Calculated properties

Crystal, Space group, experimental value, Method, Result
fergusonite ErTaO4, C2/c, -, r2SCAN, electron density of states mass 3.1 m_e; effective density of conduction states at 300 K 1.4e+20 per cm³; distance to the next conduction band 0.08 eV; hole mass 2.3 m_e; hole density of states mass 2.8 m_e; effective density of valence states at 300 K 1.2e+20 per cm³
LaAsSe3, Pnma, -, r2SCAN, r2SCAN gap without the coupling 0.48 eV
BaMn2P2, I4/mmm, -, r2SCAN, hole mass (in the ab plane) 1.6 m_e; hole mass (along c) 0.73 m_e
vacancy-ordered double perovskite Cs2HfBr6, Fm-3m, "formation enthalpy -1793 kJ/mol, or -2.065 eV/atom (298 K)", r2SCAN+rVV10, energy above hull 0.0 meV/atom; cohesive energy 3.83 eV/atom; density 4.92 g/cm³; formation energy with spin-orbit coupling -1.922 eV/atom
MgMnP2O7, P-1, -, r2SCAN+U, electron density of states mass 0.57 m_e; effective density of conduction states at 300 K 1.1e+19 per cm³; distance to the next conduction band of its spin 0.43 eV; hole mass 19 m_e; hole density of states mass 14 m_e; effective density of valence states at 300 K 1.4e+21 per cm³
Ba4Te3S, P2/c, -, r2SCAN+rVV10, "electrons per atom (filled shells, S 3p) 5.5; band centre from the valence band top (filled shells, S 3p) -1.38 eV"
UH2Br, R-3m, -, HSE06, computed least direct gap 1.67 eV
Sr2PdMoO6, C2/m, -, r2SCAN, elastic constant (C44) 78.2 GPa; elastic constant (C55) 15.5 GPa; elastic constant (C66) 19.6 GPa; elastic constant (C15) -6.6 GPa; elastic constant (C25) -4.6 GPa; elastic constant (C35) 7.0 GPa
AsI, C2/m, -, HSE06, computed band gap 1.36 eV
NiCo4S8, F-43m, -, r2SCAN, nearest neighbours (Ni–S) 2.16 Å; nearest neighbours (Co–S) 2.20 Å
LiGaCl3, Pnma, -, r2SCAN, distance to the next valence band 0.00 eV
Ce6Pd6P17, I-43m, volume 19.05 Å³/atom (diffraction), r2SCAN, volume 19.4 Å³ per atom
TlSrCuCl4, P21/m, -, r2SCAN+rVV10, field gradient Vzz (Cu) 2.53 ×10²¹ V/m²; field gradient's asymmetry (Cu) 0.66; quadrupole coupling size (Cu) 13.5 MHz; highest NQR line (Cu) 7.20 MHz
Zr2MnB2, P4/mbm, -, r2SCAN, resistivity times mean free path along worst axis 21.1 ×10⁻¹⁶ Ω m²
ZnInCl3, P1, -, r2SCAN+rVV10 shifted to the HSE06 gap, refractive index at long wavelengths 1.97; electronic permittivity 3.89; refractive index at 589 nm 2.04; birefringence at long wavelengths 0.030; birefringence at 589 nm 0.034; Abbe number 19
LaSbOTe2, P4/nmm, -, r2SCAN+rVV10, colour CIELAB (L*) 76; colour CIELAB (a*) 0.00; colour CIELAB (b*) 10; colour CIELAB (C*) 10